First-principles data

## HfSnS2Se2 [P3m1], +1% (0001) biaxial strain
r2SCAN+rVV10 results
calculated Eg (direct): 1.325 eV

## Ba2TiNbO6 [P4/mmm]
DFT-r2SCAN results
DOS within ~0.2 eV of EF: 0.203 states/eV per atom

## BaTi2SnO6 [R32], pressure: 6 GPa
DFT-PBEsol results
a: 5.513 Å
lattice constant c: 13.49 Å
D_calc: 6.280 g/cm^3
average nearest-neighbor distance: 2.094 Å
mean bond length between the Sn site and its 3 nearest neighbours: 2.633 Å

## CdGeN2 [P-6m2]
DFT (LDA) results
remark: doubtful: it includes the strain energy of another functional's geometry
ΔHf: 0.91 eV per atom

## AuSb2 [Fm-3m]
r2SCAN+D3(BJ) results
V/N: 26.1 Å³/atom
observed: volume = 24.57 Å³/atom (diffraction)

## Cu2GaInO4 [P-3m1]
SevenNet-0 (machine-learned potential) results
min. optical phonon freq. at Γ (imag. as negative): 33.59 cm-1

## Ba2LaAg3O6 [P4/mmm]
SevenNet-l3i5 (machine-learned potential) results
V/N: 18.3 Å³/atom

## B4 MgO, +2% (10-10) biaxial strain
PBE+D3(BJ) results
orientationally averaged electronic relative permittivity εr,∞: 3.035
observed: unstrained MgO (Fm-3m): electronic permittivity = 3.01